Computed values

Calculations on AlAs2In2Sb (P3m1) with r2SCAN yield a cell volume per atom of 29 Å³ per atom.
With PET-OMat-S (machine-learned potential), we obtain for C2N4Nb3Ta3 (Pmm2) (2/2 superlattice) a cell volume per atom of 11 Å³ per atom.
With PBE, we obtain for IrPt (P-3m1) (2/2 superlattice) a cell volume per atom of 15 Å³ per atom.
Calculations on Cd4S2SeTe (I-42m) with PBE yield a cell volume per atom of 30 Å³ per atom.
Calculations on Al3Ga3Sb2As4 (Pm) (1 + 1 superlattice) with PET-OMAD-S (machine-learned potential) yield a cell volume per atom of 25 Å³ per atom.
With PBEsol, we obtain for BaSrTi2O6 (BST 50/50) (Pmma) (2/2 superlattice) a cell volume per atom of 12 Å³ per atom.
With SevenNet-l3i5+D3(BJ) (machine-learned potential), we obtain for Hf2O8SiSn (Pc) (2/2 superlattice) a cell volume per atom of 11 Å³ per atom.
With LDA, we obtain for Ge4LaSr (P6/mmm) (2/2 superlattice) a cell volume per atom of 23 Å³ per atom.
With PBEsol, we obtain for CoPtAl2 (P21) a cell volume per atom of 13 Å³ per atom.
With AM05, we obtain for TaNbN2 (P-6m2) a cell volume per atom of 11 Å³ per atom.
With PET-MAD-S 1.6 (machine-learned potential), we obtain for Ge4HfTaZr2 (Pmmm) (1/1 superlattice) a cell volume per atom of 18 Å³ per atom.
With PBE, we obtain for AlInMnNi (P4/mmm) (4 + 4 superlattice) a cell volume per atom of 15 Å³ per atom.
With r2SCAN, we obtain for BiLiO6SnTi (R3) (2/2 superlattice) a cell volume per atom of 12 Å³ per atom.
With vdW-DF-cx, we obtain for NbS4W (P-6m2) a cell volume per atom of 18 Å³ per atom.
Calculations on AlGaP2 (P3m1) (4/4 superlattice) with PBE yield a cell volume per atom of 21 Å³ per atom.
With optB86b-vdW, we obtain for CdSe2Te2Zn3 (P3m1) a cell volume per atom of 27 Å³ per atom.
With SevenNet-0 (machine-learned potential), we obtain for AlGaInO6Sc (R3) (2/2 superlattice) a cell volume per atom of 11 Å³ per atom.
With LDA, we obtain for Ti2SeS (P21/c) (2 + 2 superlattice) (remark: doubtful: this method may have relaxed the cell to another structure than the given one) a cell volume per atom of 15 Å³ per atom.
With SevenNet-0+D3(BJ) (machine-learned potential), we obtain for MoS2Se2W (P3m1) (4/4 superlattice) a cell volume per atom of 19 Å³ per atom.
Calculations on Zn2Cd2S2TeSe (Fmm2) (1 + 1 superlattice) with Stillinger-Weber (force field) yield a cell volume per atom of 25 Å³ per atom.
Calculations on bcc molybdenum with PBE yield a cell volume per atom of 16 Å³ per atom. Experiment gives Mo (Im-3m) a volume of 15.58 Å³/atom (diffraction).
Calculations on AgPb (P4/nmm) (2/2 superlattice) with PBEsol yield a cell volume per atom of 23 Å³ per atom.
With PET-OMAD-S (machine-learned potential), we obtain for HfZrO4 (P-4m2) a cell volume per atom of 11 Å³ per atom.
With PET-OMat-S (machine-learned potential), we obtain for BCd (P63/mmc) a cell volume per atom of 16 Å³ per atom.